* NbP [I4<sub>1</sub>md, #109], [001] axis strained uniaxially by -1%: PBEsol volume per atom 15.5 Å3/atom
* Hf2ZrTiS8 [I-42m]: PBEsol wavenumber of the lowest-lying optical phonon at the Brillouin zone centre (negative if imaginary) -53.96 cm-1
* NiNa<sub>5</sub>SO<sub>2</sub> [P4/mmm, #123]: PBE DOS within ~0.2 eV of E<sub>F</sub> 0.614 states/eV per atom, spin polarization around the Fermi energy -100 %, highest spin magnetic moment among all atomic sites 0.786 μ_B
* PdPtSi [F-43m, #216], [001] axis strained uniaxially by -3%: PBE (remark: without LO-TO splitting) maximum zone-center phonon frequency (no LO-TO splitting) 319 cm-1
* Al2GaSb2As [P3m1]: r2SCAN (remark: doubtful: it includes the strain energy of another functional's geometry) ΔE<sub>f</sub> -0.31 eV per atom
* AlLaK<sub>2</sub>Te<sub>4</sub> [C2/m, #12]: PBEsol S-wave velocity of the polycrystalline material 1.846 km s⁻¹, elastic-constant Debye temperature T<sub>D</sub> 188.9 K
* Ba4Nb2O9 [P63/m]: PBEsol lattice parameter a 6.053 angstrom, c 16.52 angstrom, calculated density 5.571 g/cm³, average nearest-neighbor distance 2.148 angstrom, shortest bond length from O to its first coordination sphere 1.886 angstrom, longest O–X distance (X = first-shell neighbor) 2.157 angstrom
* fluorite-type SiO2 [Fm-3m]: PBE (remark: doubtful: it includes the strain energy of another functional's geometry) E − E(I4/mmm) 956.7 meV/atom
* ferrite (Fe): optB86b-vdW elastic-constant Debye temperature T<sub>D</sub> 505.6 K; vs experiment: Debye temperature = 467 K (α, bcc)
* SnZrPb<sub>2</sub>Se<sub>6</sub> [Cm, #8]: PBE hole conductivity effective mass (directional harmonic mean) 1.069 m₀
* boron carbide (B<sub>13</sub>C<sub>2</sub>), biaxially strained by -1.5% in the (10-10) plane: r2SCAN calculated electronic band gap 0.00 eV
* Ni<sub>2</sub>PtMn [P2/m, #10]: SevenNet-0 (machine-learned potential) volume per atom 12.8 Å3/atom
* rutile TiO<sub>2</sub>: LDA (remark: without LO-TO splitting) maximum zone-center phonon frequency (no LO-TO splitting) 816 cm-1; vs experiment: highest zone-centre phonon = 826 cm⁻¹ (rutile, B2g, highest Raman-active mode)
* NbTaC<sub>2</sub> [C2/m, #12], chemically ordered, C2/m: PBEsol DOS within ~0.4 eV of E<sub>F</sub> 0.341 states/eV per atom
* Cd<sub>3</sub>Pd [Pm-3m, #221], [001] axis strained uniaxially by -3%: vdW-DF2 (remark: without LO-TO splitting) maximum zone-center phonon frequency (no LO-TO splitting) 127 cm-1
* cubic CdCsCl<sub>3</sub> [Pm-3m, #221], (001)-plane biaxial strain: +3%, cell clamped out of plane: PBEsol total energy per atom referenced to zero strain 11.09 meV/atom, mean biaxial stress (tension positive) 2.114 GPa
* Sn<sub>4</sub>Ni<sub>3</sub> [C2/m, #12]: PBEsol lattice parameter a 12.12 angstrom, b 4.034 angstrom, c 5.187 angstrom, calculated density 8.838 g/cm³, average nearest-neighbor distance 2.570 angstrom, angle between the a and c axes of the conventional cell 105.3 deg; vs experiment: a = 12.214, b = 4.06, c = 5.219 Å (diffraction, on the paper's own axes), density = 8.65 g/cm³ (298 K)
* BaSrTi2O6 [P4/mmm]: PBEsol ΔE<sub>f</sub> -3.21 eV per atom
* MoHfN<sub>2</sub> [P-6m2, #187], (0001)-plane biaxial strain: +2%, cell clamped out of plane: PET-MAD-S 1.6 (machine-learned potential) total energy per atom referenced to zero strain 15.30 meV/atom, mean biaxial stress (tension positive) 11.39 GPa
* SnGeTe2 [Pmn21], +0.8% biaxial strain in the (010) plane: rVV10 longest Te–X distance (X = first-shell neighbor) 3.045 angstrom, out-of-plane strain normal to (010) -0.472 %
* VNb<sub>2</sub>FeO<sub>8</sub> [Imm2, #44]: PBE+U ΔE<sub>f</sub> -2.65 eV per atom
* TaScPb<sub>2</sub>O<sub>6</sub> [P4/mmm, #123], at 2 GPa: r2SCAN (remark: doubtful) hole conductivity effective mass (directional harmonic mean) 0.511 m₀
* AuBO2 [R-3m]: PBE+U (remark: doubtful) DOS within ~0.2 eV of E<sub>F</sub> 0.303 states/eV per atom
* FeCo [P-6m2, #187], under +4.5% shear between [0001] and [11-20]: PBE (remark: not the ground state) average nearest-neighbor distance 2.498 angstrom, shortest bond length from Fe to its first coordination sphere 2.498 angstrom, longest Fe–X distance (X = first-shell neighbor) 2.591 angstrom
* Cu: LAK elastic constant C<sub>44</sub> 96.33 GPa, polycrystalline Poisson's ratio ν (Hill average) 0.333, polycrystalline P-wave velocity 4.969 km s⁻¹, S-wave velocity of the polycrystalline material 2.487 km s⁻¹, elastic-constant Debye temperature T<sub>D</sub> 361.1 K; vs experiment: C44 = 75 GPa (cubic, single crystal, 298 K), Poisson's ratio = 0.34 (fcc, 298 K), longitudinal speed of sound = 4.76 km/s (polycrystal, 295 K), transverse speed of sound = 2325 m/s (298 K, annealed), Debye temperature = 345 K (0 K, from elastic constants)
* Cd<sub>2</sub>MgSeTe<sub>2</sub> [P3m1, #156], [1-100] axis strained uniaxially by -0.8%: PBEsol lattice parameter a 4.451 angstrom, c 10.95 angstrom, calculated density 5.128 g/cm³, average nearest-neighbor distance 2.712 angstrom, shortest bond length from Se to its first coordination sphere 2.647 angstrom, longest Se–X distance (X = first-shell neighbor) 2.655 angstrom
* MoRe [R-3m], at 16 GPa: r2SCAN (remark: doubtful: it includes the strain energy of another functional's geometry) enthalpy with the P3m1 phase taken as zero -10.21 meV/atom
* 1T-SnSe2 [P-3m1], +1.5% uniaxial strain along [1-100]: LDA (remark: doubtful: the gap is so narrow that the bands may be crossed or inverted) calculated direct band gap 0.490 eV; vs experiment: unstrained SnSe2 (P-3m1): smallest direct gap = 1.62 eV (optical measurement)
* Ba6Mg14NiCu8 [Fm-3m]: PBE ΔE<sub>f</sub> -0.02 eV per atom
* Y2Fe5Ni5 [Amm2], +1% biaxial strain in the (001) plane: MACE-MPA-0 (machine-learned potential) volume per atom 14.5 Å3/atom
* TiZrBa<sub>2</sub>O<sub>6</sub> [P4/mmm, #123]: r2SCAN calculated direct band gap 2.780 eV
* SnEuLi [P6<sub>3</sub>mc, #186]: PBE+U ΔE<sub>f</sub> -0.51 eV per atom